According to r2SCAN, ZrTaSi (space group Fmmm) has a formation energy per atom of -0.7 eV/atom.
According to PBEsol, ordered Mg0.5Hg0.5S (space group R3m) has a lowest optical phonon frequency at Γ (imaginary shown as negative) of 43.23 cm^-1.
According to PET-MAD-S 1.6 (machine-learned potential), BiSnCu4 (space group F-43m) has a longitudinal sound velocity vl (polycrystalline) of 3.381 km/s, a transverse sound velocity vt of the polycrystalline aggregate of 1.280 km/s and a Debye temperature from elastic wave velocities of 170.8 K.
At the Stillinger-Weber (force field) level, Zn3HgCd3Te7 (space group R3m) shows an atomic volume of 31 Å³ per atom.
According to HSE06, Zr3Ta (space group Pmm2) (remark: doubtful: it includes the strain energy of another functional's geometry) has a formation energy per atom of 0.2 eV/atom.
At the r2SCAN+D3(BJ) level, ordered GeS1.5Se0.5 (space group Cm) shows a formation energy per atom of -0.4 eV/atom.
According to mBEEF, CdZnSSe (space group P-6m2) has a formation energy per atom of -0.4 eV/atom.
According to MACE-MPA-0+D3(BJ) (machine-learned potential), SbGaTe3 (space group P21/m) has an isotropic shear modulus μ (Hill approximation) of 9.96 GPa, a modulus of elasticity (Hill average) of 27.03 GPa and a Poisson's ratio νH in the Hill approximation of 0.357.
According to PBEsol, CrAs2 (space group C2/m) has a density of states N(E) averaged over approximately EF ± 0.2 eV of 0.449 states/eV per atom.
According to PBEsol, RhB2 (space group Pmmn) has a K0 of 273 GPa.
According to PBEsol, ordered PbSe0.5Te0.5 (space group P4/nmm) has an atomic volume of 31 Å³ per atom.
At the HSE06 level, SnZnPdSc (space group F-43m) shows a density of states N(E) averaged over approximately EF ± 0.2 eV of 0.387 states/eV per atom, a Fermi velocity averaged over the Fermi surface of 7.210 10⁵ m/s, an isotropic shear modulus μ (Hill approximation) of 20.02 GPa, a modulus of elasticity (Hill average) of 56.33 GPa, an elastic constant C11 of 107.2 GPa and an elastic constant C12 of 98.28 GPa.
According to LDA, AlIn2Hf (space group I-4m2) has an atomic volume of 20 Å³ per atom.
In experiments on MoTe2 (P63/mmc), the volume is 24.96 Å³/atom (diffraction). According to rev-vdW-DF2, MoTe2 (space group P-6m2) has an atomic volume of 28 Å³ per atom.
At the PBEsol level, Cr6N (space group P-31m) (lattice parameters set to Cr6O values) shows a lowest optical phonon frequency at Γ (imaginary shown as negative) of 109.3 cm^-1.
According to HSE06, Zn2CdMgSe4 (space group P-42m) has a calculated Eg of 2.4 eV.